Simulation summary

antifluorite lithium telluride
functional: GGA-PBEsol
calculated band gap: 2.31 eV

ordered W0.25Mo0.75Te2 (Pmm2)
functional: HSE06@PBE
calculated band gap: 1.12 eV

SiGe (Pmm2), +1.6% biaxial strain in the (001) plane
functional: PBE0@PBE
calculated band gap: 1.39 eV
observed: Si0.5Ge0.5 (alloy, amorphous): optical gap = 1.43 eV (film, hydrogenated a-Si,Ge:H, about 50 at.% Ge, magnetron sputtered, Tauc plot)

AlScTe2H2 (Pmm2), at 8 GPa
functional: r²SCAN
calculated band gap: 0.00 eV

HfNbSi2 (Pmmn)
functional: revPBE
calculated band gap: 0.00 eV

AgCo (R-3m), no spin
functional: WC
calculated band gap: 0.00 eV

WSSe (P3m1), +2.4% biaxial strain in the (0001) plane
functional: HSE06@PBE
calculated band gap: 0.81 eV
observed: WSSe (P3m1): optical gap = 1.9 eV (film, 1 layer, 0 K, photoluminescence)

ordered MoS1.5Te0.5 (P-3m1), P3m1 order with 5% unlike pairs
functional: DFT-LDA
remark: doubtful: the gap is so narrow that the bands may be crossed or inverted
calculated band gap: 0.07 eV

ordered IrSi0.25Ge0.75 (I4mm)
functional: GGA-PBE
calculated band gap: 0.00 eV

Sb2Te3 (antimony(III) telluride) (R-3m), -4.5% biaxial strain in the (0001) plane
functional: DFT-LDA
calculated band gap: 0.00 eV
observed: unstrained Sb2Te3 (tetradymite, R-3m): band gap = 0.3 eV (298 K)

ZrSeTe (P6_3mc)
functional: r2SCAN+D3(BJ)
calculated band gap: 0.24 eV

Ni4HCl (P2/m)
functional: GGA-PBEsol
calculated band gap: 0.00 eV

ordered Sn0.125Si0.875 (P-43m), -0.5% biaxial strain in the (001) plane
functional: HSE
calculated band gap: 0.74 eV

SnMnLiO4 (Pmc2_1), spins alternating (001) planes
functional: PW91
calculated band gap: 0.47 eV

ordered CdS0.6Se0.4 (R3m), -1.5% biaxial strain in the (11-20) plane
functional: PBE+D3
calculated band gap: 0.74 eV

LiBr (lithium bromide) (P6_3/mmc), -1% biaxial strain in the (10-10) plane
functional: GW (G0W0 from PBE)
calculated band gap: 7.04 eV
observed: unstrained LiBr (Fm-3m): band gap = 7.6 eV